Calculated properties

tetragonal PbZrO3 [P4mm] by PBEsol -> lattice constant a 4.115 Å, lattice constant c 4.253 Å, density 7.989 g/cm³, mean distance to the nearest neighbour 2.132 Å, shortest distance from Pb to another atom 2.552 Å [lab value: PbZrO3 (Pbam): density 8.3 g/cm³]
tetragonal ordered Zn0.5Cd0.5O [P4/mmm], at 12 GPa by PBEsol -> change in volume -6.210 %
Zr3Se5S, sheet by revTPSS -> electron affinity 5.16 eV
Mg2CdZnO4 [Cm] by MACE-MPA-0 (machine-learned potential) -> volume 13.3 Å³ per atom
Ge3Si3N8 [P-6], +0.75% biaxial strain in the (0001) plane by PBE -> strain normal to the (0001) plane -0.292 %
monoclinic Cs4PdNiBi4 [C2/m] by PBEsol -> density 6.586 g/cm³, mean distance to the nearest neighbour 3.008 Å, lattice constant a 14.88 Å, lattice constant b 7.654 Å, lattice constant c 6.787 Å, β of the conventional cell 91.30 °
monoclinic HfO2 [P21/c], +1% uniaxial strain along [010] by PET-OMAD-S (machine-learned potential) -> volume 11.3 Å³ per atom [lab value: unstrained HfO2 (P21/c): volume 11.53 Å³/atom (diffraction)]
monoclinic ordered Cd0.4Hg0.2Zn0.4S [Cm], +0.5% uniaxial strain along [010] by Stillinger-Weber (force field) -> energy relative to the unstrained cell 0.175 meV/atom, uniaxial stress, positive in tension 0.545 GPa
monoclinic NaMgBO3 [C2/c] by r²SCAN+D3(BJ)-ATM -> volume 9.8 Å³ per atom [lab value: volume 10.02 Å³/atom (295 K, diffraction)]
ZnNi2O4 [Fd-3m] by HSE06 -> largest spin moment on one atom 1.155 μB
tetragonal TaWCo6 [P4/mmm], +0.8% biaxial strain in the (001) plane by PBEsol -> volume 11.4 Å³ per atom
W2SSe3, sheet by PBE -> work function 5.09 eV